DFT results

When Ge₂InScTe₅ (P3m1) is calculated with r2SCAN+rVV10, the average volume per atom is 28.8 Å^3/atom.
When Al₃As₄B₂GaP₂ (Cm) is calculated with DFT-PBE, the average volume per atom is 19.1 Å^3/atom.
We ran DFT (LDA) on BaSrTi2O6 (Fm-3m) and found that its average volume per atom is 11.9 Å^3/atom.
When Hg₂SSe (Pmc2₁) is calculated with PET-MAD-S 1.6 (machine-learned potential), the average volume per atom is 27.9 Å^3/atom.
We ran r2SCAN+D3(BJ) on BeBrCl (Ima2) and found that its average volume per atom is 24.2 Å^3/atom.
When Co₃Rh (P-6m2) is calculated with DFT-PBE, the average volume per atom is 11.9 Å^3/atom.
We ran DFT-PBE on C₄Si₃Sn (P-43m) and found that its average volume per atom is 11.8 Å^3/atom.
When zinc-blende indium mononitride is calculated with DFT-PBEsol, the average volume per atom is 15.5 Å^3/atom. Measurements on InN (P63mc) find a volume of 15.39 Å³/atom (diffraction).
When trigonal dititanium carbide (R-3m) is calculated with DFT-PBE, the average volume per atom is 13.2 Å^3/atom.
We ran GFN1-xTB (tight binding) on WZrMo2Se8 (Pmm2) (remark: doubtful: it relaxed to a cell whose proportions differ from the given one's by over 8%) and found that its average volume per atom is 20.6 Å^3/atom.
When eta-AuSn₄ (Ccce) is calculated with DFT-PBE, the average volume per atom is 26.4 Å^3/atom. Measurements on AuSn4 (Aea2) find a volume of 24.84 Å³/atom (diffraction).
When YB4 (P4/mbm) is calculated with DFT-PBE, the average volume per atom is 10.1 Å^3/atom. Measurements on YB4 (P4/mbm) find a volume of 10.16 Å³/atom (diffraction).